Simulation summary

Within HSE06@PBE, ordered Ga0.375Al0.625As (space group P1) is found to have a calculated smallest direct gap of 2.068 eV.
Within MS1, O9 Pb3 Sr1 Ta2 (space group P-3m1) is found to have a calculated smallest direct gap of 2.939 eV.
Ga5 In1 Se3 Te3 (space group Cm) (at 1 GPa) was studied in r²SCAN+D3(BJ), where its calculated smallest direct gap equals 1.255 eV.
Within DFT-HSE06, Se1 Zn1 (space group P42/mnm) (+1.5% biaxial strain in the (100) plane, other dimensions held) is found to have a calculated smallest direct gap of 2.297 eV, a directionally averaged hole effective mass (harmonic mean) of 0.407 m_0, an E_strained − E_unstrained of 4.611 meV atom⁻¹ and an average in-plane stress (σxx + σyy)/2 (tensile > 0) of 1.966 GPa. Measurements on unstrained Se1 Zn1 (F-43m) find a band gap of 2.58 eV (298 K, direct). Measurements on unstrained Se1 Zn1 (zincblende, F-43m) find a hole mass of 0.6 m_e.
Within DFT-PBEsol, Ga3 Ge2 Nb1 O14 Sr3 (space group P321) is found to have a calculated smallest direct gap of 3.481 eV.
Within DFT-r2SCAN, Al1 Cu1 S1 Se1 (space group I212121) is found to have a calculated smallest direct gap of 1.843 eV.
Within r²SCAN+rVV10, Sn4TeS7 (space group P3m1) (+3% biaxial strain in the (0001) plane, other dimensions held) is found to have a calculated smallest direct gap of 1.238 eV.
Within DFT-HSE06, BaRa2Al3Si3H3 (space group R3) is found to have a calculated smallest direct gap of 1.648 eV.
Within DFT-r2SCAN, Au1 In1 O2 (space group R-3m) is found to have a calculated smallest direct gap of 1.347 eV.
Within r²SCAN+D3(BJ), antiperovskite Ca3SnO (remark: doubtful: the gap is so narrow that the bands may be crossed or inverted) is found to have a calculated smallest direct gap of 0.120 eV.
Within TM, C4 Cl3 Co1 O4 Pb1 (space group R3) is found to have a calculated smallest direct gap of 2.088 eV.
Within evGW0@r²SCAN, ordered Cd0.75Hg0.25Te (space group Fmm2) (+1.5% uniaxial strain along [110], other dimensions held) is found to have a calculated smallest direct gap of 1.017 eV. In experiments on Cd0.75Hg0.25Te (alloy, F-43m), the optical gap is 1.15 eV (film, electrodeposited as x = 0.72, annealed at 300 C with Hg loss, optical absorption).
Within DFT-HSE06, Nb1 O4 Y1 (space group P-4m2) is found to have a calculated smallest direct gap of 3.470 eV. As measured, Nb1 O4 Y1 (C2/c) has an optical gap of 4.3 eV (luminescence excitation spectrum).
Within GLLB-SC, ZrO2 (space group P42/nmc) is found to have a calculated smallest direct gap of 7.323 eV. When ZrO2 (tetragonal, P42/nmc) is measured, the smallest direct gap is 5.87 eV (film, nanostructure, 5 nm layers in Al2O3 nanolaminate, Al2O3 absorption subtracted, optical transmission and reflection).
Within DFT-HSE06, O10 P2 Ta1 V1 (space group P4mm) (at 2 GPa) is found to have a calculated smallest direct gap of 3.200 eV and a median photon energy hν for optical transitions of 9.444 eV.
Within AM05, La1 O1 S1 (space group Cmce) is found to have a calculated smallest direct gap of 1.945 eV.
delafossite YCuO2 (space group R-3m) (+2.4% biaxial strain in the (10-10) plane) was studied in B1WC, where its calculated smallest direct gap equals 4.027 eV.
ordered GaTe0.25Se0.75 (space group P63mc) was studied in HSE06@PBE, where its calculated smallest direct gap equals 1.090 eV.
Hg1 Pb4 S5 (space group I4/mmm) was studied in DFT-r2SCAN, where its calculated smallest direct gap equals 1.060 eV.
Ca1 Hf1 Na2 Te4 (space group P2/m) (+2% biaxial strain in the (010) plane, other dimensions held) was studied in r²SCAN+D3(BJ)-ATM, where its calculated smallest direct gap equals 0.517 eV.
Within RS-DDH, Kr (space group P63/mmc) is found to have a calculated smallest direct gap of 11.89 eV. In experiments on Kr (solid, Fm-3m), the band gap is 11.7 eV.
Within sX-LDA, C8H18N2O4 (space group C2/m) (at 4 GPa) is found to have a calculated smallest direct gap of 6.333 eV and a directionally averaged hole effective mass (harmonic mean) of 1.526 m_0.
Cd2Ge3O8 (space group C2/m) (-1.2% uniaxial strain along [100]) was studied in LAK, where its calculated smallest direct gap equals 2.698 eV.
Hg2 Mg1 Te6 Zn3 (space group C2) was studied in revM11, where its calculated smallest direct gap equals 5.545 eV.
Within DD-r²SCANH, anti-Ruddlesden–Popper Ca4Bi2O is found to have a calculated smallest direct gap of 1.946 eV.
Within DFT-HSE06, O6 Pb1 Sr1 Te1 (space group P312) (on the lattice of SrSnTeO6) is found to have a calculated smallest direct gap of 3.957 eV.
B1 S1 Se1 (space group P-1) was studied in DFT-r2SCAN, where its calculated smallest direct gap equals 2.227 eV.
Within HISS, Se2 Si1 (space group C2221) is found to have a calculated smallest direct gap of 3.083 eV.
C8H22N2O20 (space group P-1) (at 1.5 GPa) was studied in HSE06+D3(BJ) (remark: doubtful: the cell's symmetry or starting geometry may have kept it from a lower structure), where its calculated smallest direct gap equals 4.804 eV and its directionally averaged hole effective mass (harmonic mean) equals 2.653 m_0. Experiment gives C8H22N2O20 (P-1) at ambient pressure an optical gap of 4.01 eV.
Within DFT-r2SCAN, ScY2GaN4 (space group Cmmm) (on the lattice of ScIn2GaN4) is found to have a calculated smallest direct gap of 0.753 eV.
Within DFT (LDA), Ir1 Li1 O6 Si2 (space group R3) is found to have a calculated smallest direct gap of 2.578 eV.
Within DD-r²SCANH, C8H6I4 (space group P-1) (at 4.5 GPa) is found to have a calculated smallest direct gap of 3.708 eV.